First-principles data

hübnerite (manganese tungsten oxide)
functional: PBE+U
m_spin(Mn): 4.22 Bohr magnetons
experiment: ordered moment 4.6 μB (for Mn, at a low temperature, by neutron powder diffraction, on a polycrystal)

L12-ordered IrMn₃
functional: r2SCAN+D4
m_spin(Mn): 3.70 Bohr magnetons
experiment: ordered moment 2.6 μB (L12 (AuCu3 type), for Mn)

hauerite (manganese disulphide) [Pa3̄, #205]
functional: OFR2
m_spin(Mn): 4.02 Bohr magnetons
experiment: ordered moment 5 μB (pyrite, for Mn)

wolframite-type MnMoO4 [P2/c]
functional: r²SCAN
m_spin(Mn): 3.96 Bohr magnetons